Computed values

orthorhombic ZrMoSi (space group Pnma, No. 62) ((100) biaxial strain, ε = -2%) was studied in GAM, where its calculated bandgap energy equals 0.0 eV.
Sn6S5 (space group C2/m) (+0.8% uniaxial strain along [001]) was studied in DFT-r2SCAN, where its calculated bandgap energy equals 0.0 eV.
Within DFT-HSE06, tetragonal TiTe3 (space group P4/mmm, No. 123) (ε_biax = +2% in the (110) plane, all other strains zero) is found to have a calculated bandgap energy of 0.0 eV.
Within HSE06+D3, AsOF (space group Cc) (+3% biaxial strain in the (100) plane) is found to have a calculated bandgap energy of 5.6 eV.
Within DFT-r2SCAN, MoN (space group Pm-3m) is found to have a calculated bandgap energy of 0.0 eV. When MoN (phase not stated) is measured, the band gap is 0 eV (a metal, no gap).
triclinic C14H14N4O6 (space group P-1, No. 2) (P = 3 GPa) was studied in TPSSh, where its calculated bandgap energy equals 2.9 eV.
Within HSEsol, MgZrCoIn (space group F-43m) is found to have a calculated bandgap energy of 0.8 eV.
Within BEEF-vdW, monoclinic In5BP4Sb2 (space group Pm, No. 6) (remark: doubtful: the gap is so narrow that the bands may be crossed or inverted) is found to have a calculated bandgap energy of 0.0 eV.
Within M08-SO, trigonal Mg2HgCdTe4 (space group P3m1, No. 156) (lattice fixed to that of Mg2HgZnTe4) is found to have a calculated bandgap energy of 2.9 eV.
Within DFT-HSE06, tetragonal CdScBi (space group P4/nmm, No. 129) is found to have a calculated bandgap energy of 0.0 eV.
cubic HfTa (space group Pm-3m, No. 221) ((001) biaxial strain, ε = -2.25%) was studied in HSEsol, where its calculated bandgap energy equals 0.0 eV.
Within DFT-PBEsol, TaP (space group I41md) (+1.5% biaxial strain in the (100) plane) is found to have a calculated bandgap energy of 0.0 eV. In the lab, unstrained TaP (I41md) shows a band gap of 0 eV (metallic, no gap).
Within DFT-HSE06, orthorhombic BiTaS4 (space group Pnna, No. 52) is found to have a calculated bandgap energy of 0.6 eV.
tetragonal CaCoNiPb2 (space group P42/mmc, No. 131) was studied in HSE12, where its calculated bandgap energy equals 0.0 eV.
monoclinic W4Se5S3 (space group Cm, No. 8) was studied in DFT-PBEsol, where its calculated bandgap energy equals 0.9 eV.
Within DFT (LDA), trigonal InGaAs2 (space group P3m1, No. 156) ((10-10) biaxial strain, ε = +0.8%) is found to have a calculated bandgap energy of 0.0 eV. When unstrained Ga0.5In0.5As (alloy, F-43m) is measured, the band gap is 0.75 eV.
Within DFT (LDA), hexagonal Ga2InB3N6 (space group P-62m, No. 189) is found to have a calculated bandgap energy of 0.9 eV.
Within DFT-PBEsol, trigonal Sm6O6TeS2 (space group P-31m, No. 162) is found to have a calculated bandgap energy of 0.0 eV.
Within r2SCAN-L, CsTlTaCl6 (space group P3m1) (-3% biaxial strain in the (0001) plane) is found to have a calculated bandgap energy of 0.0 eV.
monoclinic NbCrSe5 (space group P21/m, No. 11) was studied in HSE12s, where its calculated bandgap energy equals 0.0 eV.
rhombohedral CoCuSn6 (space group R-3, No. 148) was studied in DFT-HSE06, where its calculated bandgap energy equals 0.0 eV.
CsRbOsO4 (space group I-4) (I-4 order with 78% unlike pairs) was studied in DFT-HSE06, where its calculated bandgap energy equals 2.4 eV.
orthorhombic Ta2Ir5Co (space group Amm2, No. 38) (ε_biax = +1% in the (001) plane, all other strains zero) was studied in r2SCAN-L, where its calculated bandgap energy equals 0.0 eV.
hexagonal PtSi (space group P63/mmc, No. 194) was studied in DFT-PBEsol, where its calculated bandgap energy equals 0.0 eV. In experiments on PtSi (B31, Pnma), the band gap is 0 eV (a metal, no gap).
Within DFT-HSE06, tetragonal CdZn3S4 (space group I-42m, No. 121) is found to have a calculated bandgap energy of 2.9 eV. As measured, Cd0.25Zn0.75S (alloy, P63mc) has a band gap of 3.2 eV (film, optical absorption).
hexagonal Li6AsP (space group P-6m2, No. 187) was studied in DFT-PBEsol, where its calculated bandgap energy equals 0.5 eV.
Within DFT-PBEsol, MnCo2Sn (space group Fm-3m) (+2% uniaxial strain along [110]) is found to have a calculated bandgap energy of 0.0 eV.
Within DFT (LDA), TeAs2 (space group P-3m1) is found to have a calculated bandgap energy of 0.0 eV.
Within TPSSh, Na3Ba3Sb2Bi (space group P-62m) (at 3 GPa) is found to have a calculated bandgap energy of 1.2 eV.
monoclinic CoPt2Ni8 (space group C2/m, No. 12) was studied in DFT-PBEsol, where its calculated bandgap energy equals 0.0 eV.
Ag2ZnSiSSe3 (space group Cc) was studied in SCAN+rVV10, where its calculated bandgap energy equals 0.7 eV.
Mo3Co3Ag2 (space group Pmm2) was studied in DFT-HSE06, where its calculated bandgap energy equals 0.0 eV.